α-Tl2TeO3 (Pban): theory against experiment

Volume
- calculated, r²SCAN+rVV10: 19.54 Å³/atom
- expt.: 20.07 Å³/atom (diffraction)
- expt.: 20.17 Å³/atom (298 K, diffraction)